1. monoclinic Ga₂AlP₂Sb (Cm): PET-MAD-S 1.6 (machine-learned potential) bulk modulus 68 GPa
2. tetragonal SrHf₃O₆ (P4/mmm): DFT (PBEsol) ρ_calc 8.849 g/cm³, mean nearest-neighbor separation 2.191 Å, a 4.071 Å, c lattice constant 8.144 Å, average Hf-site bond length (first coordination sphere) 2.433 Å
3. tetragonal Mg₆Zn₂GaN (P4/mmm): PET-OMat-S (machine-learned potential) lowest optical phonon frequency at Γ (imaginary shown as negative) -124.5 1/cm
4. β-sodium bisulfate, [100]–[010] shear strain: +2.4%: r2SCAN meta-GGA calculated VBM–CBM gap 6.5 eV
5. fcc thallium: PET-OMAD-S (machine-learned potential) V/N 28 Å3/atom [measured: Tl (P63/mmc): volume 28.04 Å³/atom (5 K, diffraction)]
6. rhombohedral MgZn₄O₅ (R3m), biaxially strained by +3% in the (0001) plane: rigid-ion Morse (force field) strain energy 15.78 meV per atom, mean in-plane stress σ∥ (positive = tensile) 6.952 GPa
7. orthorhombic BC₂N (P222₁), under 2 GPa: DFT (PBE) V/N 6 Å3/atom
8. orthorhombic Ru₂PtNi (Cmmm): r2SCAN meta-GGA density of electronic states g(E) within roughly 0.2 eV on either side of the Fermi level 1.456 states/eV per atom, mean carrier speed at the Fermi energy 3.666 10⁵ m/s
9. orthorhombic IrRuSi₂ (Pmn2₁), in the unit cell of IrNiSi₂: r2SCAN meta-GGA density of electronic states g(E) within roughly 0.2 eV on either side of the Fermi level 0.677 states/eV per atom
10. monoclinic ZrMoO₅ (Pm), (010) in-plane biaxial strain of +1%, no out-of-plane cell relaxation: DFT (PBE) calculated minimum direct band gap 1.449 eV
11. bcc lithium: WC (remark: doubtful: it includes the strain energy of another functional's geometry) relative total energy (R3̄m phase taken as zero) 2.82 meV per atom
12. WMoSe4, sheet, -1% biaxial strain in its plane: SCAN harmonic mean of the directional hole effective masses 0.515 mₑ